Calculated properties

| Crystal | Space group | Case | Theory | Remark | Result | measured |
|---|---|---|---|---|---|---|
| Si3As4 | P63/m, hexagonal | - | DFT-PBE | doubtful | single-crystal elastic constant C44 11.18 GPa; νH 0.355; polycrystalline longitudinal sound velocity 4.551 km/s; vt (polycrystal) 2.155 km/s; θD from elastic constants 245.3 K | - |
| HfMoN2 | P-6m2, hexagonal | (0001)-plane biaxial strain: -1% | DFT-PBE | - | volume 10.8 Å³/atom | - |
| PdCu5 | C2/m, monoclinic | (010) biaxial strain, ε∥ = +1.6%, ε⊥ = 0 | MEAM (force field) | - | strain energy per atom 6.158 meV/atom; mean in-plane stress σ∥ (positive = tensile) 4.889 GPa | - |
| La4S5O | Cm | -3.6% biaxial strain in the (001) plane, other dimensions held | DFT-PBE | - | strain energy per atom 32.60 meV/atom; mean in-plane stress σ∥ (positive = tensile) -6.074 GPa | - |
| MgCoSn2H6 | Amm2, orthorhombic | - | MACE-MPA-0 (machine-learned potential) | doubtful: it relaxed to a cell whose proportions differ from the given one's by over 8% | volume 13.5 Å³/atom | - |
| LiTaO3 | R-3c | - | DFT (LDA) | doubtful: it includes the strain energy of another functional's geometry | formation energy -3.09 eV per atom | LiTaO3 (rhombohedral, R3c): formation enthalpy = -1416 kJ/mol (powder, 298 K, oxide melt solution calorimetry with thermochemical cycle) |
| Cu2CoSn | Fm-3m, cubic | under 4 GPa | DFT-r2SCAN | doubtful: the cells may be in different spin or electronic states, so their differences needn't come from the stated change | net spin moment 0.42 Bohr magnetons per atom | - |
| Pb2Sn2S2TeSe | Pmm2, orthorhombic | (001)-plane biaxial strain: +2% | PET-MAD-S 1.6 (machine-learned potential) | - | volume 30.4 Å³/atom | - |
| MnFePd3Pt3 | Amm2, orthorhombic | constrained to the MnFePd3Ni3 lattice | optB88-vdW | - | DOS within ~0.2 eV of EF 0.716 states/eV per atom; spin polarization near the Fermi level -5.59 %; largest local magnetic moment (spin contribution) 3.434 μ_B | - |
| Si3Ge5 | P3m1, trigonal | - | GFN1-xTB (tight binding) | - | volume 23.4 Å³/atom | - |
| W2MoS6 | P3m1 | -1.5% biaxial strain in the (0001) plane | GFN1-xTB (tight binding) | doubtful: it relaxed to a cell whose proportions differ from the given one's by over 8% | lowest optical phonon frequency at Γ (imaginary shown as negative) 21.00 cm-1 | - |
| HfSnS2Se2 | P3m1, trigonal | uniaxial strain ∥ [11-20]: -1.5% | rVV10 | - | computed electronic band gap 0.46 eV | - |
| InSb3Se2Te4 | Cm, monoclinic | - | PET-MAD-S 1.6 (machine-learned potential) | - | bulk modulus B0 24 GPa | - |
| Ga2TeSe | P3m1 | +1.6% biaxial strain in the (0001) plane | PBE+D4 | - | computed electronic band gap 0.26 eV | GaTe0.5Se0.5 (alloy, monoclinic, C2/m): band gap = 1.8 eV (nanostructure, photoluminescence) |
| TiNbCN | R3m, rhombohedral | - | DFT-PBE | - | volume 10.5 Å³/atom | - |
| MoRu | P-6m2, hexagonal | under 5 GPa | DFT-r2SCAN | - | DOS within ~0.2 eV of EF 0.834 states/eV per atom; ⟨vF⟩ 5.389 10⁵ m/s | - |
| Mo2ReS5Se | - | free-standing 2D crystal, uniaxially strained by +1% along a shortest lattice vector | DFT-PBEsol | - | in-plane transverse strain -0.219 % | - |
| AuCuO4F2 | - | sheet | DFT-HSE06 | - | CBM depth below vacuum 5.92 eV | - |
| TiTaW6 | Pmmm, orthorhombic | - | DFT-r2SCAN | - | maximum first-shell W–neighbour separation r_max 2.779 Å | - |
| Fe3CoNi8 | P2/m, monoclinic | - | DFT-PBE | - | DOS within ~0.4 eV of EF 0.815 states/eV per atom; spin polarization near the Fermi level -56.08 %; largest local magnetic moment (spin contribution) 2.896 μ_B | - |
| Ba2TiSnO6 | Fm-3m | at 3 GPa | DFT-r2SCAN | - | volume 13.2 Å³/atom | - |
| MnZnO3 | R32, rhombohedral | (0001)-plane biaxial strain: -3% | DFT (LDA) | - | net spin moment 0.00 Bohr magnetons per atom | - |
| Hg3Zn3S5Se | P3m1 | - | PET-OMat-S (machine-learned potential) | without LO-TO splitting | highest Γ-point phonon frequency 309 cm-1 | - |
| BaSrIrO4 | I4mm, tetragonal | uniaxial strain ∥ [100]: -4.5% | DFT-PBE | doubtful | strain energy per atom 7.850 meV/atom | - |
| AgAu2N | P4/mmm | -0.5% biaxial strain in the (001) plane | DFT-PBE | without LO-TO splitting | highest Γ-point phonon frequency 494 cm-1 | - |
| VWO5 | I4mm, tetragonal | under 3 GPa | DFT-PBE | - | volume 16.5 Å³/atom | - |
| In2SbAlN4 | I-4, tetragonal | constrained to the In2GaAlN4 lattice | DFT-PBEsol | - | mean distance to the closest neighbouring atom 1.940 Å; mean Sb-site bond distance (CN = 4) 2.146 Å | - |
| Hg2SSe | Cm, monoclinic | (001) biaxial strain, ε∥ = +2.4%, ε⊥ = 0 | DFT-PBEsol | - | mean distance to the closest neighbouring atom 2.622 Å; min. Se–1NN distance 2.680 Å; maximum first-shell Se–neighbour separation r_max 2.704 Å | - |
| SnCdSSe | - | free-standing 2D crystal | DFT-PBEsol | - | IP 4.34 eV | - |
| AuBe | Pm-3m, cubic | - | DFT-PBEsol | - | formation energy -0.18 eV per atom | - |
| BaSrSn | Imm2 | - | DFT-PBE | - | formation energy -0.46 eV per atom | - |
| InGaAl2PAs3 | Amm2, orthorhombic | - | GFN1-xTB (tight binding) | - | volume 22.9 Å³/atom | - |